crystal	space group	system	theory	remark	result	experimental value
monoclinic TiIr<sub>3</sub>O<sub>8</sub>	#12	-	vdW-DF	-	computed bandgap 0.00 eV	-
monoclinic Ta<sub>2</sub>NbWS<sub>8</sub>	#10	-	PET-MAD-S 1.6 (machine-learned potential)	-	incompressibility 77 GPa	-
Cr3Si-type Mo<sub>3</sub>Si	-	-	r2SCAN meta-GGA	-	a-axis lattice constant 4.891 angstrom; crystal density 8.967 g/cm3; mean nearest-neighbour (NN) spacing 2.518 angstrom	a = 4.892 Å (A15), density 8.97 g/cm³ (A15, from lattice constants, X-ray)
orthorhombic Ta<sub>2</sub>CuAl	#47	-	DFT (PBE)	-	a-axis lattice constant 2.844 angstrom; cell length b 4.020 angstrom; unit-cell parameter c 5.594 angstrom; crystal density 11.74 g/cm3; mean nearest-neighbour (NN) spacing 2.784 angstrom	-
SnSSe	-	nanosheet	r2SCAN meta-GGA	-	CBM depth below vacuum 5.30 eV	-
MoS<sub>2</sub>	-	nanosheet	HSE06 hybrid DFT	doubtful: the step to a band edge, which was taken from another method's bands, may not hold here	computed bandgap 0.00 eV	-
tetragonal TaNbI<sub>8</sub>	#89	-	HSE06 hybrid DFT	doubtful: the step to a band edge, which was taken from another method's bands, may not hold here	computed minimum direct energy gap 0.415 eV	-
chalcopyrite ZnSiAs<sub>2</sub>	-	ε<sub>biax</sub> = -3% in the (100) plane	PET-MAD-S 1.6 (machine-learned potential)	-	volume 20.8 A^3/atom	-
TiMo3CN3	P3m1	-0.8% biaxial strain in the (0001) plane	r2SCAN meta-GGA	-	density of states within about 0.2 eV of the Fermi energy 0.296 states/eV per atom; ΔE vs. the undeformed cell 2.976 meV/atom; average of the two in-plane principal stresses (tension taken as positive) -5.915 GPa	-
Li6CoMnN4	I222	+1.5% biaxial strain in the (001) plane	DFT (PBEsol)	doubtful	density of states within about 0.4 eV of the Fermi energy 0.410 states/eV per atom; ΔE vs. the undeformed cell 3.563 meV/atom; average of the two in-plane principal stresses (tension taken as positive) 4.702 GPa	-
cubic TiRuCoNi	#216	-	r2SCAN meta-GGA	-	computed bandgap 0.00 eV	-
gupeiite (Fe<sub>3</sub>Si)	-	at 10 GPa	DFT (PBEsol)	-	density of states within about 0.2 eV of the Fermi energy 0.919 states/eV per atom; average electron speed at the Fermi level 1.775 10⁵ m/s; DOS spin polarization near E<sub>F</sub> 30.18 %; highest spin moment of any atom 2.386 Bohr magnetons	Fe3Si (Fm-3m) at ambient pressure: ordered moment 2.4 μB (for Fe)
Al4HfZrC5	R3m	-2% biaxial strain in the (0001) plane	DFT (PBEsol)	-	volume 11.4 A^3/atom	-
cubic ScGa<sub>3</sub>N<sub>4</sub>	#221	(110)-plane biaxial strain: +1.5%, cell clamped out of plane	GFN1-xTB (tight binding)	-	ΔE vs. the undeformed cell 3.558 meV/atom; average of the two in-plane principal stresses (tension taken as positive) 3.787 GPa	-
orthorhombic Ca<sub>2</sub>Zr<sub>2</sub>Se<sub>3</sub>Te<sub>3</sub>	#38	in the Pb<sub>2</sub>Zr<sub>2</sub>Se<sub>3</sub>Te<sub>3</sub> lattice	DFT-LDA	-	density of states within about 0.2 eV of the Fermi energy 0.244 states/eV per atom	-
thiospinel CuV<sub>2</sub>S<sub>4</sub>	-	at 4.5 GPa	PET-OMat-S (machine-learned potential)	-	volume 16.3 A^3/atom	-
TaCo3	Pm-3m	on the lattice of TaRu3	WC	-	density of states within about 0.2 eV of the Fermi energy 1.043 states/eV per atom; average electron speed at the Fermi level 1.942 10⁵ m/s; DOS spin polarization near E<sub>F</sub> -90.07 %; highest spin moment of any atom 0.831 Bohr magnetons	-
tetragonal BaCuSnSe<sub>4</sub>	#107	-	revPBE	-	volume 30.4 A^3/atom	-
famatinite (Cu<sub>3</sub>SbS<sub>4</sub>)	-	(100)-plane biaxial strain: +3%, cell clamped out of plane	TPSS	-	computed bandgap 0.00 eV	unstrained Cu3SbS4 (famatinite, I-42m): band gap 0.74 eV (298 K)
hexagonal LiCo<sub>6</sub>B<sub>4</sub>	#187	in the LiCo<sub>6</sub>P<sub>4</sub> lattice	rSCAN	-	DOS spin polarization near E<sub>F</sub> -42.94 %; highest spin moment of any atom 1.651 Bohr magnetons	-
hexagonal W<sub>2</sub>CO	#187	-	DFT (PBE)	-	crystal density 14.93 g/cm3; mean nearest-neighbour (NN) spacing 2.207 angstrom; a-axis lattice constant 2.903 angstrom; unit-cell parameter c 6.028 angstrom; avg. NN distance at the W site (6 neighbors) 2.257 angstrom	-
monoclinic SnSiO<sub>4</sub>	#14	ε<sub>biax</sub> = +1.2% in the (001) plane	HSE06@PBE	-	computed minimum direct energy gap 3.926 eV	-
monoclinic OsSbSe	#14	ε<sub>biax</sub> = +2.4% in the (001) plane	mBJ	-	computed minimum direct energy gap 1.339 eV	-
BPS4	I222	-	r2SCAN+D3(BJ)	-	computed bandgap 2.17 eV	BPS4 (alloy, Ibam): band gap 3.3 eV (UV-vis-NIR spectroscopy)